Calculated properties

Calculations on an ultrathin sheet of SSeW [Pmma, No. 51] (1 monolayer) with TASK yield an ionisation energy of 5.44 eV.
Calculations on an Al2NP(010) slab [Cm, No. 8] (t_film = 8.7 Å) with HISS yield an ionisation energy of 6.04 eV.
With PBEsol, we obtain for a CuGeTi(11-20) slab [P6_3mc, No. 186] (t_film = 4.1 Å) a WF of 4.46 eV.
Calculations on substitutional Cu on the Sn site in rutile tin dioxide [P4_2/mnm, No. 136] (sublattice concentration 1/8) with DD-r²SCANH (remark: doubtful: the run may have ended in a false, metastable or unconverged electronic or spin state) yield a theoretical largest gap near EF of 1.976 eV, a theoretical energy gap between occupied and unoccupied states of 0.000 eV, a cell spin magnetic moment of 0.000 μ_B and a maximum atom-resolved spin moment of 0.006 μ_B. Measurements on undoped SnO2 (P42/mnm) find a band gap of 3.6 eV (300 K, optical).
With LDA, we obtain for the (001) surface of Ca3Ir2Zn3 [Cmcm] (7.4 Å film) a mean density of states in a window of roughly ±0.2 eV centred on EF of 0.183 states/eV per atom.
With MACE-MPA-0+D3(BJ) (machine-learned potential), we obtain for a neutral Ga monovacancy (site 5 of 5) in As5Ga5In2Sb2 [Cm, No. 8] (pure-element reservoirs, 42-atom supercell) a defect formation enthalpy ΔHf of 1.02 eV.
Calculations on substitutional C on the N site (site 4 of 6) in Hf3N6NbTa2 [P3m1, No. 156] (sublattice concentration 1/24) with HSE06 yield a mean density of states in a window of roughly ±0.4 eV centred on EF of 0.208 states/eV per atom.
With r2SCAN, we obtain for a neutral N-on-C antisite in PbC2N2S2 [C2/c] (28-atom cell, from the pure elements) a defect formation enthalpy ΔHf of 1.52 eV.